r2SCAN meta-GGA gives the (100) surface plane of monoclinic AlB$_{5}$N$_{6}$ [C2] (7.9 Å slab) a calculated energy gap of 2.67 eV. HSE06 hybrid DFT predicts that the (001) surface plane of tetragonal TiCuSb [I4/mmm] (13.4 Å slab) has a calculated energy gap of 0.00 eV. HSE06 hybrid DFT predicts that a slab cut parallel to the (11$\bar{2}$0) plane of Ba$_{2}$AuCu (roughly 9 Å in thickness, outermost Au sites occupied by Hg) has a calculated energy gap of 0.00 eV. HISS gives the (11-20) surface of KNaPH [P3m1] (7.4 Å film) a calculated energy gap of 1.33 eV. HSE06 hybrid DFT gives trigonal W$_{2}$TiSiC$_{4}$ [P3m1] a calculated energy gap of 0.00 eV. HSE06+D3 gives monoclinic Hf$_{3}$SSe$_{5}$ [Cm] a calculated energy gap of 1.25 eV. r2SCAN meta-GGA gives the (110) surface plane of tetragonal TaNbWMo [P4mm] (4.5 Å slab) a calculated energy gap of 0.00 eV. HISS gives tetragonal ScFe$_{4}$P$_{2}$ [P4$_{2}$/mnm] a calculated energy gap of 0.00 eV. mBJ predicts that monoclinic HfSi$_{3}$Ge$_{3}$C$_{7}$ [Cm] has a calculated energy gap of 2.23 eV. HSE06 hybrid DFT gives trigonal AgCuAl$_{3}$ [P$\bar{3}$m1] a calculated energy gap of 0.00 eV. r2SCAN+rVV10 gives rhombohedral Ti$_{3}$Nb$_{2}$Al$_{2}$ [R$\bar{3}$m] a calculated energy gap of 0.00 eV. PBEsol+DMFT gives monoclinic WMoS$_{4}$ [Cm] a calculated energy gap of 0.90 eV. Experimentally, WMoS4 (alloy, P63/mmc) has a band gap of 1.4 eV (photoluminescence at ambient conditions). HSE12s predicts that tetragonal Cu$_{4}$In$_{5}$Sn$_{3}$ [I$\bar{4}$2m] has a calculated energy gap of 0.00 eV. HSE06 hybrid DFT gives trigonal Sr$_{3}$FeSn$_{2}$O$_{9}$ [P$\bar{3}$m1] a calculated energy gap of 0.00 eV. MVS predicts that the (11$\bar{2}$0) surface plane of trigonal Al$_{2}$C [P$\bar{3}$m1] (4.6 Å slab) has a calculated energy gap of 0.00 eV. GGA-PBEsol gives the (110) surface plane of tetragonal TiPt$_{2}$Cu [P4/mmm] (6.8 Å slab) a calculated energy gap of 0.00 eV. HISS+SOC predicts that a slab cut parallel to the (110) plane of MgScZr$_{2}$ (roughly 9 Å in thickness, outermost Mg sites occupied by Cd) has a calculated energy gap of 0.00 eV. HSE06 hybrid DFT predicts that the (110) surface plane of cubic Fr$_{2}$TlRhF$_{6}$ [Fm$\bar{3}$m] (6.5 Å slab) has a calculated energy gap of 4.10 eV. HSE06 hybrid DFT predicts that tetragonal TiMnRh$_{2}$ [P4/mmm] has a calculated energy gap of 0.00 eV. HSE06 hybrid DFT predicts that orthorhombic Sr$_{2}$Ca$_{2}$SiGe [Imma] has a calculated energy gap of 0.88 eV. HSEsol gives the (100) surface plane of tetragonal CaFeNiAs$_{2}$ [I$\bar{4}$m2] (6.0 Å slab) (remark: not the ground state) a calculated energy gap of 0.00 eV. GW (G₀W₀@r2SCAN) gives an ultrathin sheet of trigonal Pd$_{3}$V$_{2}$S$_{8}$ [P$\bar{3}$m1] (1-layer slab) a calculated energy gap of 3.53 eV. rev-vdW-DF2 predicts that a sheet of InSiS3 [P-31m] (1 layer) has a calculated energy gap of 1.88 eV. GGA-PBEsol gives the (110) surface plane of monoclinic Ge$_{2}$SnTe$_{4}$ [C2/m] (11.6 Å slab) a calculated energy gap of 0.00 eV.